Calculated properties

Q: What does r2SCAN give for AuNb in Pmma (fixed NbPt cell)?
A: The electronic density of states near the Fermi level (within about 0.2 eV) is 0.646 states/eV per atom.

Task: estimate the LDA result for AgAu4 in I4/mmm.
Answer: electronic density of states near the Fermi level (within about 0.2 eV) 0.309 states/eV per atom

Q: What does PBEsol give for Ba2Sr2Cu in P4/mmm?
A: The electronic density of states near the Fermi level (within about 0.2 eV) is 1.036 states/eV per atom, the shear modulus (VRH average) is 8.43 GPa, the E_Hill is 21.44 GPa, the C11 is 26.08 GPa, the C12 is 12.17 GPa and the C13 is 9.08 GPa.

Q: What does HSE06 give for Ti3W2Ta4 in P-3m1?
A: The electronic density of states near the Fermi level (within about 0.2 eV) is 1.047 states/eV per atom.

Q: What does TM give for CoPdO2 delafossite?
A: The electronic density of states near the Fermi level (within about 0.2 eV) is 0.136 states/eV per atom.

Q: What does HSE06 give for AlTaTi2 in Fm-3m?
A: The electronic density of states near the Fermi level (within about 0.2 eV) is 0.800 states/eV per atom and the average electron speed at the Fermi level is 4.137 10⁵ m/s.

Task: estimate the r2SCAN result for Li2ZrY in Fm-3m.
Answer: electronic density of states near the Fermi level (within about 0.2 eV) 1.259 states/eV per atom, average electron speed at the Fermi level 2.451 10⁵ m/s, direction-averaged Drude plasma frequency 3.350 eV and ρ_0λ averaged over transport directions 13.51 10⁻¹⁶ Ω m²

Task: estimate the SCAN result for TaNb2 in Cmmm.
Answer: electronic density of states near the Fermi level (within about 0.2 eV) 1.430 states/eV per atom

Task: estimate the r2SCAN result for NiLaSb2 in P4/nmm (+1% biaxial (110) strain at constant perpendicular cell length).
Answer: electronic density of states near the Fermi level (within about 0.2 eV) 0.628 states/eV per atom, total energy per atom referenced to zero strain 2.403 meV/atom and mean in-plane stress (negative in compression) 1.532 GPa

Task: estimate the rVV10 result for CaHf2Pt2 in I4/mmm.
Answer: electronic density of states near the Fermi level (within about 0.2 eV) 0.572 states/eV per atom

Q: What does HSE06 give for ZrSc4Ag in P4/mmm?
A: The electronic density of states near the Fermi level (within about 0.2 eV) is 0.894 states/eV per atom.

Task: estimate the r2SCAN+D3(BJ) result for TaIrAl in I4mm.
Answer: electronic density of states near the Fermi level (within about 0.2 eV) 0.540 states/eV per atom, average electron speed at the Fermi level 4.514 10⁵ m/s, direction-averaged Drude plasma frequency 4.743 eV, in-plane Drude plasma frequency 4.336 eV, c-axis Drude plasma frequency 5.466 eV and ρ_0λ averaged over transport directions 11.29 10⁻¹⁶ Ω m²

Task: estimate the r2SCAN result for SnEuSeTe in R-3m.
Answer: electronic density of states near the Fermi level (within about 0.2 eV) 0.856 states/eV per atom, degree of spin polarisation around E_F 98.27 %, shear modulus (VRH average) 25.17 GPa, E_Hill 63.52 GPa, C11 74.15 GPa and C12 24.38 GPa

Q: What does r2SCAN give for InCu4Lu in F-43m (+1.2% (001) biaxial strain)?
A: The electronic density of states near the Fermi level (within about 0.2 eV) is 0.103 states/eV per atom, the total energy per atom referenced to zero strain is 2.617 meV/atom and the mean in-plane stress (negative in compression) is 2.298 GPa.

Q: What does r2SCAN give for Nb2CSb MAX phase?
A: The electronic density of states near the Fermi level (within about 0.2 eV) is 0.517 states/eV per atom.

Q: What does PBEsol give for In6Ir in P4/mmm (+1.5% (110) biaxial strain) (remark: doubtful)?
A: The electronic density of states near the Fermi level (within about 0.2 eV) is 0.475 states/eV per atom.

Task: estimate the PBEsol result for Sn3GaSr in I4mm.
Answer: electronic density of states near the Fermi level (within about 0.2 eV) 0.413 states/eV per atom, C11 61.59 GPa, C12 53.68 GPa, C13 29.72 GPa, C33 70.98 GPa and C44 10.50 GPa

Task: estimate the PBEsol result for Ga2BAlN3Sb in Pm (fixed Ga2BAlN3As cell).
Answer: electronic density of states near the Fermi level (within about 0.2 eV) 0.071 states/eV per atom

Q: What does MS2 give for Ca2ZnNi2 in Immm (-0.8% biaxial strain in the (100) plane)?
A: The electronic density of states near the Fermi level (within about 0.2 eV) is 0.494 states/eV per atom.

Q: What does optB88-vdW give for IrLa2Ca in R3m (external pressure of 6 GPa)?
A: The electronic density of states near the Fermi level (within about 0.2 eV) is 1.169 states/eV per atom and the average electron speed at the Fermi level is 2.539 10⁵ m/s.

Task: estimate the HSE06 result for AlTi5 in P-6m2 (at 10 GPa).
Answer: electronic density of states near the Fermi level (within about 0.2 eV) 0.507 states/eV per atom

Q: What does HSE06 give for Al2Ni3AuTi2 in P-4m2?
A: The electronic density of states near the Fermi level (within about 0.2 eV) is 0.592 states/eV per atom.

Q: What does r2SCAN give for CuV3 in Cmmm (external pressure of 5 GPa)?
A: The electronic density of states near the Fermi level (within about 0.2 eV) is 0.853 states/eV per atom and the average electron speed at the Fermi level is 3.510 10⁵ m/s.

Task: estimate the vdW-DF-cx result for YSc2In3 in P4/mmm.
Answer: electronic density of states near the Fermi level (within about 0.2 eV) 0.599 states/eV per atom

Task: estimate the HISS result for Ti2Al5 in C2/m.
Answer: electronic density of states near the Fermi level (within about 0.2 eV) 0.389 states/eV per atom

Task: estimate the HSE06 result for Pb3Ge5 in Amm2.
Answer: electronic density of states near the Fermi level (within about 0.2 eV) 0.120 states/eV per atom

In experiments on Mn2YGe2 (I4/mmm), the ordered moment is 2.23 μB (for Mn, 2 K, neutron powder diffraction).
Task: estimate the r2SCAN+SOC result for Mn2YGe2 in I4/mmm.
Answer: electronic density of states near the Fermi level (within about 0.2 eV) 0.523 states/eV per atom, largest atomic spin magnetic moment 3.742 μB and maximum absolute local orbital moment 0.008 μB

Q: What does LDA give for SnScTe in P4/nmm (-1% (001) biaxial strain)?
A: The electronic density of states near the Fermi level (within about 0.2 eV) is 0.471 states/eV per atom, the total energy per atom referenced to zero strain is 2.678 meV/atom and the mean in-plane stress (negative in compression) is -1.893 GPa.

Q: What does HSE06 give for MgYScPt2 in I-4m2?
A: The electronic density of states near the Fermi level (within about 0.2 eV) is 0.510 states/eV per atom.

Task: estimate the LDA result for ZnNi2Sb in Fm-3m.
Answer: electronic density of states near the Fermi level (within about 0.2 eV) 0.333 states/eV per atom and average electron speed at the Fermi level 7.336 10⁵ m/s

Q: What does v2-sregTM give for WTaSe2Te2 in P3m1?
A: The electronic density of states near the Fermi level (within about 0.2 eV) is 0.494 states/eV per atom.

Task: estimate the r2SCAN+rVV10 result for LaZnSi in P-6m2 (+1% biaxial strain in the (0001) plane).
Answer: electronic density of states near the Fermi level (within about 0.2 eV) 0.650 states/eV per atom, average electron speed at the Fermi level 3.503 10⁵ m/s, total energy per atom referenced to zero strain 2.775 meV/atom and mean in-plane stress (negative in compression) 1.906 GPa